With PBE0, we obtain for ordered In₀.₅Ga₀.₅As₀.₅Sb₀.₅ [No. 6] (remark: doubtful: it includes the strain energy of another functional's geometry) a configurational energy (Pmm2 ordering taken as zero) of -0.814 meV per atom.
Calculations on HfNb7N8 [Cmmm] with r²SCAN yield a calculated E_g of 0.00 eV.
With optB88-vdW, we obtain for ordered PbSe₀.₇₅S₀.₂₅ [No. 221] a VRH Poisson's ratio of 0.264, a longitudinal sound velocity v_l (polycrystalline) of 3.397 km/s, a polycrystalline shear wave velocity of 1.923 km/s and an elastic-constant Debye temperature T_D of 205.3 K.
With GGA-PBE, we obtain for HfNi₂Sb [No. 194] (-1.5% isotropic strain within the (112̄0) plane) a unit cell dimension a of 4.185 Å, a c-axis length of 8.144 Å, a calculated density of 11.07 g/cm³, a mean nearest-neighbour distance of 2.567 Å, a shortest bond length from Hf to its first coordination sphere of 2.707 Å and a longest Hf–neighbour distance in the first coordination sphere of 3.195 Å.
With EAM (force field), we obtain for W2Ta3 [Fmmm] (-3% uniaxial strain along [100]) a cell volume per atom of 16.9 Å3/atom.
Calculations on KBiRu2O6 [P4/mmm] with GGA-PBEsol yield a cell volume per atom of 11.9 Å3/atom.
With DFT-LDA, we obtain for Fe₃Pd₄Pt [No. 139] (lattice parameters set to Fe₃Co₄Pt values) a magnetic moment of 1.02 Bohr magnetons per atom.
Calculations on Co₂PtNi [No. 123] with EAM (force field) yield a frequency of the lowest Γ-point optical mode (negative values denote imaginary frequencies) of 150.5 cm-1.
With PET-OMat-S (machine-learned potential), we obtain for Bi2ScAlO6 [P4/mmm] (at 6 GPa) a cell volume per atom of 11.8 Å3/atom.
With AM05, we obtain for ordered Sr₀.₅Ca₀.₅WS₃ [No. 123] (remark: doubtful: it includes the strain energy of another functional's geometry) an E_f of -0.76 eV/atom.
Calculations on B1 indium(III) nitride with r2SCAN+rVV10 yield a cell volume per atom of 12.5 Å3/atom. In the lab, InN (P63mc) shows a volume of 15.39 Å³/atom (diffraction).
With PBE+D3(BJ), we obtain for ordered GaTe₀.₂₅Se₀.₆₂₅S₀.₁₂₅ [No. 156] (-0.5% strain applied along the [112̄0] axis) an avg. transverse strain ε_T of 0.115 %.
Calculations on LuBiAl₂O₆ [No. 123] (at 10 GPa) with GGA-PBE yield a volume change of -4.490 %.
With GGA-PBE, we obtain for ordered Hf₀.₅Ti₀.₅O₂ [No. 11] a shortest bond length from Ti to its first coordination sphere of 1.750 Å and a longest Ti–neighbour distance in the first coordination sphere of 1.993 Å.
With GLLB-SC, we obtain for ordered In₀.₅Al₀.₅Se [No. 8] (+1% strain applied along the [100] axis) a calculated E_g of 1.85 eV.
Calculations on MgCuPCl [No. 25] with GGA-PBE yield a cell volume per atom of 22.9 Å3/atom.
With GGA-PBEsol, we obtain for CoCuGe₂ [No. 31] a longest Ge–neighbour distance in the first coordination sphere of 2.838 Å.
With PBE+U, we obtain for Lu₂Ni₂O₅ [No. 55] a max. atomic spin moment m_s of 1.740 μ_B.
With GGA-PBEsol, we obtain for YLuO3 [R-3c] a cell volume per atom of 13.5 Å3/atom.
With r²SCAN, we obtain for YTaAg₂Cu₈ [No. 160] a unit cell dimension a of 4.906 Å, a c-axis length of 24.20 Å, a calculated density of 9.815 g/cm³, a mean nearest-neighbour distance of 2.559 Å, a shortest bond length from Y to its first coordination sphere of 2.880 Å and a longest Y–neighbour distance in the first coordination sphere of 3.095 Å.
Calculations on ordered InP₀.₂As₀.₄Sb₀.₄ [No. 160] (ε_biax = +3% in the (0001) plane, all other strains zero) with GGA-PBE yield a mean nearest-neighbour distance of 2.728 Å, a shortest bond length from As to its first coordination sphere of 2.697 Å and a longest As–neighbour distance in the first coordination sphere of 2.785 Å.
Calculations on RuFe₃C₄ [No. 146] with PET-OMat-S (machine-learned potential) yield a cell volume per atom of 8.9 Å3/atom.
Calculations on InGaNAs [No. 156] (-0.5% isotropic strain within the (112̄0) plane) with GGA-PBEsol yield a cell volume per atom of 18.7 Å3/atom.
Calculations on Pb3ZrTi2O9 [Cmmm] with SevenNet-0 (machine-learned potential) yield a frequency of the lowest Γ-point optical mode (negative values denote imaginary frequencies) of -196.7 cm-1.
With GGA-PBEsol, we obtain for TaNbC2 [P4/mmm] (on the lattice of TaNbN2) an average v_F of 8.910 10⁵ m/s.
With MACE-MPA-0 (machine-learned potential), we obtain for Mg₅HgO₆ [No. 12] a Hill shear modulus of 68.78 GPa and an E_VRH of 177.2 GPa.
Calculations on a two-dimensional structure of WNbTe₄ (in-plane strain: -1%, biaxial) with GGA-PBEsol yield a vacuum work function of 4.74 eV.
With PET-OMat-S (machine-learned potential), we obtain for Pd2GeSi [Pmn21] (-2% biaxial strain in the (100) plane) a cell volume per atom of 15.7 Å3/atom.
Calculations on Ta2CrAg2 [Fmmm] (at 7.5 GPa) with GGA-PBEsol yield a cell volume per atom of 15.9 Å3/atom.
With GGA-PBE, we obtain for ordered Ba₀.₅Ca₀.₅TiO₃ [No. 123] (lattice parameters set to BaSrTi₂O₆ values) a calculated E_g (direct) of 2.071 eV.
With PET-OMat-S+D3(BJ) (machine-learned potential), we obtain for HfO₂ (hafnium dioxide) [No. 137] a cell volume per atom of 11.0 Å3/atom. Experiment gives HfO2 (P21/c) a volume of 11.53 Å³/atom (diffraction).
Calculations on Si8C7Ge [Pm] (+1% biaxial strain in the (100) plane) with GGA-PBEsol yield a longest C–neighbour distance in the first coordination sphere of 2.036 Å and an out-of-plane strain normal to (100) of -0.601 %.